Simulation summary

Calculations on a neutral Ge vacancy (site 3 of 3) in CaGe2O5 (P-1) (32-atom cell) with DFT-PBE yield a mean outward displacement of first-shell atoms from the defect site of 0.173 Å and a largest displacement of a host atom of 0.580 Å. Calculations on Ta2Nb3CN4 (#139) with DFT-PBE yield a theoretical electronic band gap of 0.00 eV. With DFT-PBEsol, we obtain for aluminum replacing silicon (site 1 of 8) in tin silicide (Sn3Si4) (#160) (12.5% Al) a density of states within about 0.4 eV of the Fermi energy of 0.220 states/eV per atom. Calculations on rubidium palladium carbide (Rb2PdC2) (#164) with DFT-PBE yield an a-axis lattice constant of 5.453 Å, a lattice parameter c of 5.291 Å, a density of 3.673 g/cm3, a mean nearest-neighbor separation of 2.188 Å and a shortest interatomic distance of 1.272 Å. In experiments on it, a = 5.357, c = 5.289 Å (298 K, neutron powder diffraction). Calculations on iron replacing zinc (site 1 of 2) in magnesium zinc oxide (MgZn2O3) (#186) (1 in 12) with DFT-PBEsol (remark: doubtful: the moment doesn't fit the electron count, so bands are partly filled on this k-mesh) yield a theoretical widest DOS gap near the Fermi level EF of 0.773 eV and a theoretical occupied-unoccupied gap of 0.000 eV. When MgZn2O3 (alloy, P63mc) is measured, the band gap is 3.99 eV (film, optical transmission). With GFN1-xTB (tight binding), we obtain for antimony on a lattice site in Si (6.25% Sb) a theoretical occupied-unoccupied gap of 0.000 eV. Calculations on the (101) surface of LaRu2P2 (I4/mmm) (11.3 Å film) with DFT (LDA) yield a WF of 4.89 eV. Calculations on a neutral yttrium antisite on the scandium site in ScGaYAlN4 (#6) (32-atom cell) with DFT-r2SCAN yield a mean outward displacement of first-shell atoms from the defect site of 0.123 Å and a largest displacement of a host atom of 0.136 Å. With DFT-r2SCAN, we obtain for Nb2WCN2 (#38) a density of states within about 0.4 eV of the Fermi energy of 0.147 states/eV per atom. Calculations on carbon replacing nitrogen (site 2 of 4) in GeSi2N4 (#9) (12.5% C) with LAK (remark: doubtful) yield a net spin magnetisation per cell of 0.333 μ_B and a largest local magnetic moment (spin contribution) of 0.140 μ_B. With PBE+D3(BJ), we obtain for WMoS3Te (#156) (under +3% of biaxial strain in the (0001) plane (on the ordered crystal's own axes)) an a-axis lattice constant of 3.327 Å and a lattice parameter c of 12.40 Å. Calculations on a TiP-type HfP(11-20) slab (#194) (3.6 Å film) with DFT-PBEsol yield a WF of 4.63 eV. Calculations on GaAlAsSb (Pmm2) with DFT-PBE yield a G_VRH of 33.29 GPa and a modulus of elasticity (Hill average) of 82.95 GPa. With SevenNet-0 (machine-learned potential), we obtain for magnesium zinc oxide (MgZnO2) (#123) an ω_max(Γ) of the simulation cell of 458.3 cm⁻¹ and an energy relative to the composition-weighted average of ZnO and MgO in their Fm-3m forms of -11.21 meV/atom. With DFT-r2SCAN, we obtain for hafnium replacing titanium (site 1 of 2) in zirconium titanium oxide (ZrTi3O8) (#21) (1 in 9) (remark: doubtful: it includes the strain energy of another functional's geometry) a substitution energy of -1.56 eV. Calculations on the (001) facet of Pd-Ni compound Pd2Ni3 (#71) (13.3 Å film) with DFT-PBEsol yield a magnetic moment per atom of 0.56 Bohr magnetons per atom. With MACE-MPA-0 (machine-learned potential), we obtain for titanium hafnium niobium oxide (TiHf2NbO8) (#47) an atomic volume of 12.2 A^3/atom. Calculations on a sheet of Hf2ZrS2Se4 with DFT-r2SCAN yield an ionisation energy of 6.05 eV. Calculations on the Ni-Au-In compound Ni2AuIn2 (#156) with DFT-PBEsol yield a heat of formation of -0.17 eV/atom. With DFT (LDA), we obtain for the (110) surface of HfSiO4 (F-43m) (5.8 Å film) an ionisation energy of 5.39 eV. With HSE06@PBE, we obtain for LuOBiS2 (#129) a theoretical direct band gap of 1.131 eV. Calculations on a 2D sheet of Janus SnSSe (#156) (2 layers) with PBE+D3(BJ) yield a mean nearest-neighbor separation of 2.642 Å, a distance between the outermost atomic planes of 9.001 Å and a mean spacing of neighbouring layers of 5.921 Å. Calculations on the (001) surface of TiO2(B) (C2/m) (19.0 Å film) with DFT-PBEsol yield an EA of 4.51 eV. As measured, TiO2 (phase not stated) has an electron affinity of 4.1 eV (from conduction band minimum versus vacuum). With MACE-MPA-0 (machine-learned potential), we obtain for a neutral sulfur vacancy in NaCl-type ScS (32-atom cell, S-rich) a ΔEf of 3.80 eV.